First-principles data

| compound | space group | case | method | remark | result | measured |
|---|---|---|---|---|---|---|
| Ge1 Ni2 Si1 | P21/m | - | SevenNet-0 (machine-learned potential) | - | E_form -0.40 eV atom⁻¹ | - |
| BaLaSi4 | P2/m | - | r2SCAN+D3(BJ) | doubtful: it includes the strain energy of another functional's geometry | E_form -0.52 eV atom⁻¹ | - |
| Sr6Ru2ZnO12 | C2/m | at 3 GPa | PBE | - | volume per atom 13.7 Å^3/atom | - |
| Cr3 Te1 | Fm-3m | - | LDA | doubtful | Fermi velocity averaged over the Fermi surface 2.498 10⁵ m/s | - |
| Cd5HgS3Se3 | Cm | +2% biaxial strain in the (001) plane | PBE | - | volume per atom 28.9 Å^3/atom | - |
| Ge1 S2 Sn1 | P4/mmm | - | PBE | - | volume per atom 22.7 Å^3/atom | - |
| H1 I1 La2 Se2 | Pmm2 | - | GW (G0W0@PBE) | - | computed smallest direct gap 1.115 eV | - |
| Ga1 In1 O3 | R-3c | - | revPBE | doubtful: it includes the strain energy of another functional's geometry | E_form -1.42 eV atom⁻¹ | - |
| zinc-blende SnC | F-43m | - | LAK | - | volume per atom 16.6 Å^3/atom | - |
| TaRuRhCo | Pmmm | - | PBEsol | - | N(E) within ~0.2 eV of EF 0.895 states/eV per atom; Fermi velocity averaged over the Fermi surface 3.839 10⁵ m/s; isotropic shear modulus μ (Hill approximation) 149.1 GPa; E_VRH 381.6 GPa; ν_VRH 0.280; polycrystalline longitudinal sound velocity 5.964 km/s | - |
| La1 O3 Sc1 | P2/m | - | PBEsol | - | unit-cell parameter a 5.895 Å; length of lattice vector b 3.716 Å; lattice parameter c 6.303 Å; ρ 5.585 g/cc; ⟨dNN⟩ 2.178 Å; conventional-cell β 92.86 deg | La1 O3 Sc1 (perovskite, Pnma): density = 5.786 g/cm³ (from unit-cell volume) |
| Pt7Rh | Amm2 | on the lattice of Ru7Rh | PBEsol | - | N(E) within ~0.2 eV of EF 1.816 states/eV per atom | - |
| Ge4 Pd1 Pt3 Ti4 | P-43m | - | PET-MAD-S 1.6 (machine-learned potential) | - | E_form -0.88 eV atom⁻¹ | - |
| Al1 Ga3 N4 | P-43m | +2% isotropic strain within the (001) plane | PBEsol | - | static k value 10.2 | - |
| Heusler MnFe2Al | Fm-3m | - | PBEsol | not the ground state | net spin moment 0.51 μB/atom | saturation moment per atom = 0.3425 μB (2 K, spontaneous magnetization) |
| Hg1 Mn2 Sn1 | Pmmm | +4.5% biaxial strain parallel to (100), zero out-of-plane strain | LDA | - | net spin moment 0.00 μB/atom | - |
| Hf1 O8 V2 Zr1 | C222 | - | PBEsol | - | E_form -2.90 eV atom⁻¹ | - |
| Cu1 Ge2 O6 Zn3 | P4mm | at a pressure of 3 GPa | LDA | doubtful | N(E) within ~0.4 eV of EF 0.160 states/eV per atom | - |
| Ba2ZrTiO6 | P4mm | -3% biaxial strain in the (001) plane | PBEsol | - | lowest optical-branch frequency at the BZ center (negative for an imaginary mode) 62.44 1/cm; average ε∞ 5.294; orientationally averaged refractive index in the long-wavelength limit 2.301; birefringence Δn (ne − no) -0.114 | - |
| Ge1 Re1 Ti1 | P-62m | - | r2SCAN | - | unit-cell parameter a 6.903 Å; lattice parameter c 3.273 Å; ρ 11.31 g/cc; ⟨dNN⟩ 2.551 Å; minimum first-shell coordination distance d_min of Re 2.457 Å; longest Re bond length in the first coordination shell 2.568 Å | - |
| cubic perovskite LaGaO3 | - | - | GW (G0W0@PBE) | - | computed smallest direct gap 4.499 eV | LaGaO3 (orthorhombic perovskite, Pnma): band gap = 4.4 eV |
| As1 In3 P1 Sb1 | Imm2 | -0.75% isotropic strain within the (001) plane | PBEsol+D3 | - | energy difference ΔE with respect to the unstrained lattice 0.727 meV/atom; half-trace of the in-plane stress tensor (compression negative) -0.539 GPa | - |
| O2 Ti1 | P42/nmc | - | PBEsol+U | - | volume per atom 9.8 Å^3/atom | O2 Ti1 (P42/mnm): volume = 10.41 Å³/atom (diffraction) |
| Cr1 Si4 W1 | Cmmm | +0.8% isotropic strain within the (001) plane | WC | - | N(E) within ~0.2 eV of EF 0.111 states/eV per atom | - |